compound & space group & system & theory & remark & result & lab value \\
\hline
NaNO2 & Imm2 & (010) surface, 13.6 Å film & PBEsol & - & calculated Eg 1.9 eV & bulk NaNO2 (Imm2): optical gap = 3.14 eV (293.15 K, optical absorption edge) \\
ordered PtGe0.5Si0.5 & Pmn2_1 & - & PBEsol & - & lattice constant a 3.622 angstrom; b-axis length 5.702 angstrom; lattice parameter c 5.996 angstrom; volumetric mass density 13.17 g/cm^3; ⟨dNN⟩ 2.457 angstrom; separation of the closest pair of atoms 2.418 angstrom & - \\
ordered Cs0.5Rb0.5H2PO4 & Pm & - & MACE-MPA-0 (machine-learned potential) & - & enthalpy of formation -2.0 eV per atom & - \\
WCrGe2Si2 & Amm2 & - & vdW-DF-C09 & doubtful & density of states N(E) averaged over approximately EF ± 0.2 eV 0.177 states/eV per atom & - \\
ordered Hf0.75Zr0.25N & Pm-3m & - & r2SCAN & - & density of states N(E) averaged over approximately EF ± 0.4 eV 0.295 states/eV per atom & - \\
LiCuO2(100) surface & C2/m & 12.5 Å film & LAK & doubtful: it includes the strain energy of another functional's geometry & E_surf 0.3 J/m^2 & - \\
beta-InSe & P63/mmc & neutral In-on-Se antisite, 32-atom cell, Se-rich & MACE-MPA-0+D3(BJ) (machine-learned potential) & - & E_form 3.2 eV & - \\
ordered In0.4Ga0.2Al0.4As(010) surface & Cm & 6.3 Å film & PET-MAD-S 1.6 (machine-learned potential) & - & E_surf 0.7 J/m^2 & - \\
MgSiTe3 & R3m & - & LDA & doubtful: it includes the strain energy of another functional's geometry & enthalpy of formation -0.2 eV per atom & - \\
NbMo2CN2 & P3m1 & (11-20) surface, 4.4 Å film & PBE & - & E_surf 2.7 J/m^2 & - \\
AlAsN2O(010) surface & Cc & 5.8 Å film & r²SCAN+D3(BJ)-ATM & - & calculated Eg 2.2 eV & - \\
ordered Sn0.25Ge0.75(11-20) surface & R3m & 6.4 Å film, hydrogen-capped & r²SCAN+rVV10 & - & calculated smallest direct gap 1.472 eV & - \\